Calculated properties

Q: What does PBEsol give for orthorhombic CuSb4 (Ccce) (remark: doubtful)?
A: The density of states within about 0.2 eV of the Fermi level is 0.434 states/eV per atom.

Q: What does PBE give for orthorhombic PdIn2Zn (Pmm2) (on the lattice of PdCd2Zn)?
A: The density of states within about 0.2 eV of the Fermi level is 0.298 states/eV per atom and the mean Fermi velocity is 7.581 10⁵ m/s.

Task: estimate the PBE result for a two-dimensional crystal of cobalt diiodide (on the lattice of FeI2).
Answer: density of states within about 0.2 eV of the Fermi level 2.026 states/eV per atom, spin polarisation near the Fermi level -80.02 % and largest spin moment on one atom 2.306 μB

Q: What does PBEsol give for orthorhombic AlBNSb (Pmm2)?
A: The density of states within about 0.2 eV of the Fermi level is 0.264 states/eV per atom and the mean Fermi velocity is 6.933 10⁵ m/s.

Task: estimate the optB88-vdW result for Sr2RuNbO6 (I4/m).
Answer: density of states within about 0.2 eV of the Fermi level 0.364 states/eV per atom, spin polarisation near the Fermi level -72.75 % and largest spin moment on one atom 0.679 μB

Task: estimate the PBEsol result for hcp nickel (P6_3/mmc) (+0.8% uniaxial strain along [1-100]).
Answer: density of states within about 0.2 eV of the Fermi level 2.017 states/eV per atom, spin polarisation near the Fermi level -83.32 %, largest spin moment on one atom 0.644 μB, energy relative to the unstrained cell 0.589 meV/atom and uniaxial stress, positive in tension 2.193 GPa
In the lab, unstrained Ni (Fm-3m) shows an ordered moment of 0.62 μB (for Ni, neutron scattering).

Task: estimate the PBEsol result for Nb5Te4 (I4/m).
Answer: density of states within about 0.2 eV of the Fermi level 0.592 states/eV per atom

Q: What does LDA give for monoclinic Nb4AlSiC2 (Pm) (at 20 GPa)?
A: The density of states within about 0.2 eV of the Fermi level is 0.372 states/eV per atom.